Simulation summary

| Compound | Space group | Case | Functional | Remark | Calculated energy gap [eV] | observed |
|---|---|---|---|---|---|---|
| BaPb3O4 | I4mm | -0.75% uniaxial strain along [100] | MN15 | - | 4.22 | - |
| ZnPb5Se6 | C2/m | on the lattice of CdPb5Se6 | HSE | - | 1.33 | - |
| molybdenum tungsten oxide MoW₃O₆ | R3 | - | r²SCAN | - | 0.00 | - |
| Sc3Ni2Cd | P4/mmm | - | DFT-LDA | - | 0.00 | - |
| kesterite copper zinc germanium sulfide | I4̄ | +1.5% biaxial strain in the (110) plane | HSE | - | 1.93 | unstrained Cu2ZnGeS4 (I-4): band gap = 2.25 eV (single crystal, spectroscopic ellipsometry at room temperature) |
| potassium metagallate | I4̄2d | - | HSE | - | 4.85 | - |
| SrRhGa | P4/nmm | +0.75% biaxial strain in the (001) plane | AM05 | - | 0.00 | - |
| CaH₂S₂ | P3̄m1 | - | rev-vdW-DF2 | - | 3.28 | - |
| Zn₄N₂BrI | R3̄m | - | r²SCAN | - | 0.00 | - |
| ZnGa₂SiP₄ | I4̄2m | - | HISS | - | 2.44 | - |
| Ga₃BP₄ | P4̄m2 | +2.25% biaxial strain in the (001) plane | DSH | - | 1.49 | - |
| InAlAsSb | P222₁ | - | HSE | - | 0.74 | - |
| Hg5SSe3Te | Imm2 | - | r²SCAN | - | 0.00 | - |
| SrZnOTe | P6₃mc | -1.5% biaxial strain in the (10-10) plane | HSE | - | 2.94 | - |
| MgMnNi4Au2N2 | I4/mmm | - | HISS | not the ground state | 0.00 | - |
| yttrium orthoaluminate | Pnma | at 6 GPa | DFT-LDA | - | 5.75 | - |
| PbSbO2I | I4mm | - | mTASK | - | 2.32 | PbSbO2I (alloy, I4/mmm): band gap = 2.48 eV (UV/Vis diffuse reflectance) |
| yttrium scandium indium nitride YSc₂In₂N₅ | Cm | - | B3PW91 | - | 2.66 | - |
| cesium rubidium lanthanum oxide CsRbLa₂O₄ | P6̄m2 | -1.5% biaxial strain in the (0001) plane | HSE | - | 4.42 | - |
| magnesium zirconium nitride MgZr₃N | Pm3̄m | - | HISS+SOC | - | 0.00 | - |
| rubidium silver fluoride Rb₃AgF₄ | Immm | - | HSE | - | 3.97 | - |
| Ca₃Tl₃SeS₂Cl₃ | Cm | -2% uniaxial strain along [100] | DD-r2SCANH | - | 3.93 | - |
| titanium selenide Ti₂Se | P6₃/mmc | -3.6% biaxial strain in the (0001) plane | PBEsol+DMFT | - | 0.00 | - |
| gallium titanium oxide Ga₄TiO₈ | C2/m | - | HSEsol | - | 4.37 | - |